Calculations on Mo on B's site in B4C [Cm] with the study of a defect (r²SCAN, against HSE06's band edges) yield a ΔHf of the defect at EF = E_VBM + Eg/2 in its most favorable growth limit of 6.21 eV.

Calculations on monoclinic NiIn₃₁Te₁₆S₃₂ [Cm, monoclinic] with r²SCAN+rVV10 yield a ΔHf of -0.59 eV per atom.

With r2SCAN, we obtain for YNi2Ge2 [I4/mmm] an elongation of the equilibrium morphology of 1, an ECS flatness of 1.43, a surface energy weighted by Wulff facet area fractions of 1.32 J/m², an E_form (5 nm NP) of -0.542 eV per atom and a Wulff shape sphericity Ψ of 0.90.

With r2SCAN, we obtain for a tetragonal YZnAsO(0 0 1) slab [P4/nmm, tetragonal] an E_surf of 0.83 J/m².

Calculations on Bi2SnTe4 [R-3m] with HSE06 yield a theoretical smallest direct band-gap energy Eg,dir of 0.65 eV.

With PBEsol, we obtain for Ni6PtSb [Fm-3m] a theoretical electronic band gap of 0.00 eV.

Experiment gives GeS (Pnma) a band gap of 1.6 eV. Calculations on orthorhombic GeS with DD-r²SCANH with spin-orbit coupling yield a theoretical electronic band gap of 1.76 eV.

Calculations on orthorhombic YSc₂Sb [Cmcm, orthorhombic] with PBEsol yield a G of 41 GPa and an E of 103 GPa.

With HSE06, as a correction to r²SCAN+rVV10, we obtain for a monoclinic GeSeS(1 0 0) slab [P2₁/c, monoclinic] an ionization energy (HSE06) of 6.53 eV and a depth of the HSE06 conduction band edge below the vacuum level at the most stable surface of 3.91 eV.

With HSE06, we obtain for hexagonal SrSn₃O₄ [P-62c, hexagonal] a first-step weight loss due to O₂ release of 3.2 %.

With r2SCAN, we obtain for tetragonal In₂TeSe₄ [I4/m, tetragonal] a B0 of 19 GPa.

Calculations on a monoclinic V₅Se₄(2 0 -1) slab [C2/m, monoclinic] with RPBE yield a RPBE adsorption energy of N of 1.16 eV.

With r²SCAN+rVV10, we obtain for tetragonal ordered Mg₀.₇₅Cd₀.₂₅Te [P-4m2, tetragonal] an elongation of the equilibrium morphology of 1, an ECS flatness of 1.07, a dominant facet family's share of the equilibrium crystal shape (ECS) area of 58 %, a surface energy weighted by Wulff facet area fractions of 0.449 J/m², an E_form (5 nm NP) of -0.776 eV per atom and a Wulff shape sphericity Ψ of 0.92.

Calculations on tetragonal ZrMoN [P4/nmm, tetragonal] with the RPA on formation and cohesion (on r²SCAN's orbitals) (remark: from hcp Zr) yield a ΔEf^RPA of -1.20 eV per atom.

With r2SCAN, we obtain for a rhombohedral Co₃Sn₂(02-21) slab [R-3m, rhombohedral] an E_vac − EF of 4.43 eV.

With r2SCAN, we obtain for tetragonal Pr₂₄Mg₇Hf [P4/mmm, tetragonal] a volume per atom of 32.5 Å^3/atom.

With the study of a defect (r²SCAN, against HSE06's band edges), we obtain for interstitial S in LaBiO3 [R3c] a ΔHf of the defect at EF = E_VBM + Eg/2 in its most favorable growth limit of 2.41 eV and a ΔEf of the interstitial (EF at mid-gap, μ of the pure element) of 1.15 eV.

With r2SCAN, we obtain for tetragonal Fe₃Ni₂ [P4/mmm, tetragonal] a volume per atom of 11.3 Å^3/atom.

With r²SCAN+rVV10, we obtain for trigonal Pb₂GeTe₃ [P3m1, trigonal] a density of 7.67 g cm⁻³, an energy relative to competing phases of 36 meV/atom and a cohesive energy Ec of 3.28 eV per atom.

With r2SCAN, we obtain for an orthorhombic TiMoGe(1 0 1) slab [Pnma, orthorhombic] an E_surf of 2.08 J/m².

Calculations on monoclinic ScO₂ [C2/m, monoclinic] with r2SCAN yield a B0 of 191 GPa.

With r²SCAN+rVV10, we obtain for an orthorhombic Sr₃Cu₄Ge₄(0 1 3) slab [Immm, orthorhombic] an E_vac − EF of 3.05 eV.

In experiments on CuGaCr4S8 (F-43m), the ordered moment is 2.47 μB (for Cr, 2 K, powder neutron diffraction). Calculations on breathing pyrochlore CuGaCr₄S₈ with r2SCAN yield a highest magnetic moment on any atom of 2.73 Bohr magnetons, a saturation magnetisation μ_0M_s of 0.00 T and an energy of the lowest non-ferromagnetic order relative to the ferromagnetic state of -3 meV per magnetic atom.

Measurements on HgAl2Te4 (I-4) find a density of 5.81 g/cm³ (defect chalcopyrite, structure assignment uncertain). Calculations on defect chalcopyrite HgAl₂Te₄ with r²SCAN+rVV10 yield a density of 5.63 g cm⁻³, an energy relative to competing phases of -28 meV/atom and a cohesive energy Ec of 3.04 eV per atom.